Computed values

According to r2SCAN, wurtzite magnesium monosulfide (initial structure: wurtzite) has a ρ of 2.073 g/cc, an average nearest-neighbor distance of 2.446 Å, a cell parameter a of 4.022 Å, a lattice constant c of 6.446 Å and a smallest separation between any magnesium atom and another atom of 2.446 Å. Measurements on MgS (cubic, Fm-3m) find a density of 2.68 g/cm³ (298 K).
According to revTPSS, Hf4AuGa (I422) has an atomic volume of 20 Å³/atom.
According to r2SCAN, tetragonal HfFeNiSi2 (I-4m2) (-1.6% [001] uniaxial strain) has a cell parameter a of 3.729 Å, a lattice constant c of 9.474 Å, a ρ of 8.804 g/cc, an average nearest-neighbor distance of 2.358 Å, a smallest first-neighbour distance of silicon of 2.228 Å and a maximum first-shell Si–neighbour separation r_max of 2.296 Å.
According to HSE06, monoclinic In2Ga2AsSbP2 (Pm) has a harmonic average of the effective mass of holes over crystal directions of 0.157 m0 and an excess enthalpy over a mechanical mixture of Pm In2Ga2AsSb3 and Pm In2Ga2AsP3 of 9.355 meV atom⁻¹.
According to PBEsol, rhombohedral Ba2LaNbO6 (R-3) has a lowest q = 0 optical phonon frequency ν_opt (minus sign if imaginary) of 31.37 cm⁻¹, a mean electronic dielectric constant ε∞ of 4.939, a direction-averaged n(0) of 2.222 and a birefringence (ne − no) of -0.029.
According to HSE06, ZnO (zinc monoxide) (+1% [1-100] uniaxial strain, lateral dimensions fixed) has a computed direct gap Eg,dir of 2.329 eV. When unstrained ZnO (adamantine, P63mc) is measured, the band gap is 3.3 eV (300 K).
According to PET-OMat-S (machine-learned potential), stannite Cu2HgSiTe4 (I-42m) has an atomic volume of 29 Å³/atom.
According to HSE06, trigonal Ga2Al2N3As (P3m1) (ε_biax = +2% in the (0001) plane) has a computed bandgap of 0.0 eV.
At the HISS+SOC level, Hf3AlN2 (Immm) shows an average DOS within approximately ±0.2 eV of the Fermi level of 0.230 states/eV per atom.
According to PBEsol, MnP-type nickel monogermanide (ε_biax = -0.8% in the (010) plane) has an atomic volume of 13 Å³/atom. Experiment gives unstrained NiGe (Pnma) a volume of 13.40 Å³/atom (diffraction).
At the r2SCAN level, NaCl-type baria shows a Poisson's ratio (Hill) of 0.289, a longitudinal wave velocity of the polycrystalline aggregate of 4.585 km s⁻¹, a transverse sound velocity vt of the polycrystalline aggregate of 2.498 km s⁻¹ and an elastic Debye temperature θD of 299.3 K. Measurements on it find a Poisson's ratio of 0.297 (isotropic average of measured elastic constants), a longitudinal speed of sound of 4.528 km/s (rock salt, 296 K, adiabatic, Hill average of single-crystal constants, ultrasonic pulse), a transverse speed of sound of 2.436 km/s (rock salt, single crystal, 298 K, Hill average from single-crystal constants, ultrasonic pulse) and a Debye temperature of 291 K (NaCl structure, from elastic constants, from measured elastic constants).
At the vdW-DF-cx level, RuMnTe4 (P2/m) shows an average DOS within approximately ±0.2 eV of the Fermi level of 0.661 states/eV per atom, a spin polarisation near the Fermi level of -9.98 % and a maximum spin magnetic moment on a single atom of 3.349 Bohr magnetons.
According to HISS, ScCo2Sn (Fm-3m) (at 5 GPa) has a computed bandgap of 0.0 eV.
At the r²SCAN+SOC level, hexagonal In3V2NiSe6 (P-62m) shows an average DOS within approximately ±0.4 eV of the Fermi level of 0.476 states/eV per atom, a maximum spin magnetic moment on a single atom of 1.389 Bohr magnetons and a maximum absolute site-resolved orbital moment m_orb of 0.017 Bohr magnetons.
At the optPBE-vdW level, MnRh2Ga (Fm-3m) shows a net spin moment of 1.0 μB/atom.
According to r2SCAN, rhombohedral La2FeZnO6 (R-3) (at 10 GPa) has a net spin moment of 0.4 μB/atom.